orthorhombic Ni2W (space group Cmcm), biaxially strained by +1% in the (001) plane by MACE-MPA-0 (machine-learned potential) → volume 12.7 Å³/atom
Au3Te6BrCl2 (space group P1) by HSE06 → volume 29.9 Å³/atom
cubic BiScCaRaO6 (space group F-43m) by r2SCAN → volume 14.5 Å³/atom
rhombohedral Cu2TeI6 (space group R-3) by HSE06+D3 → volume 37.3 Å³/atom
rhombohedral MgGeN2 (space group R-3m) by PBEsol → volume 9.5 Å³/atom
Co2NiCu4 (space group P1) by PBEsol → volume 10.9 Å³/atom
Lu3ScSb4 (space group Pm-3m) by r²SCAN+rVV10 → volume 27.2 Å³/atom
tetragonal WC (space group P4/nmm), biaxially strained by +1.5% in the (100) plane by PBEsol → volume 10.5 Å³/atom; vs experiment: unstrained WC (P-6m2): volume = 10.32 Å³/atom (diffraction)
orthorhombic Zn5Au2Y (space group Immm), biaxially strained by -1.5% in the (001) plane by PBEsol → volume 17.0 Å³/atom
cubic ReSTe (space group F-43m), [110] axis strained uniaxially by +1.5% by r2SCAN → volume 21.9 Å³/atom; vs experiment: unstrained ReSTe (F-43m): volume = 21.19 Å³/atom (diffraction)
triclinic TlHg2LiTe4 (space group P1) by PET-OMAD-S (machine-learned potential) → volume 33.9 Å³/atom
trirutile Ta2MgO6, [110] axis strained uniaxially by +3% by PET-OMat-S (machine-learned potential) → volume 12.0 Å³/atom; vs experiment: unstrained Ta2MgO6 (P42/mnm): volume = 11.38 Å³/atom (diffraction)
tetragonal V5S4 (space group I4/m), [001] axis strained uniaxially by -0.5% by PET-OMAD-S (machine-learned potential) → volume 13.5 Å³/atom; vs experiment: unstrained V5S4 (I4/m): volume = 14.47 Å³/atom (diffraction)
tetragonal AlGa4Ir (space group I4/mcm), biaxially strained by -2.4% in the (001) plane by PBEsol → volume 15.9 Å³/atom
monoclinic AgSbS2 (space group C2/c), biaxially strained by -2.4% in the (100) plane by PET-OMat-S (machine-learned potential) → volume 23.9 Å³/atom; vs experiment: unstrained AgSbS2 (C2/c): volume = 23.17 Å³/atom (diffraction)
D019 Ir3Mo, [1-100] axis strained uniaxially by +3% by r2SCAN → volume 14.7 Å³/atom; vs experiment: unstrained Ir3Mo (P63/mmc): volume = 14.29 Å³/atom (diffraction)